Computed values

Within PBE, trigonal S1 Se1 Zn2 in P3m1, trigonal is found to have an E_f of -0.7 eV/atom. Within PET-OMat-S+D3(BJ) (machine-learned potential), an atomically thin sheet of monoclinic Ga4 S1 Se1 Te2 in Cm, monoclinic (1 ML) is found to have an E_f of -0.4 eV/atom. KAuCl4 in I4/mcm was studied in LDA, where its E_f equals -1.1 eV/atom. Measurements on KAuCl4 (P21/c) find a formation enthalpy of -609 kJ/mol (isoperibol solution calorimetry). Within PBEsol, orthorhombic Hf1 Si1 Ta1 in Amm2, orthorhombic (remark: doubtful: it includes the strain energy of another functional's geometry) is found to have an E_f of -0.4 eV/atom.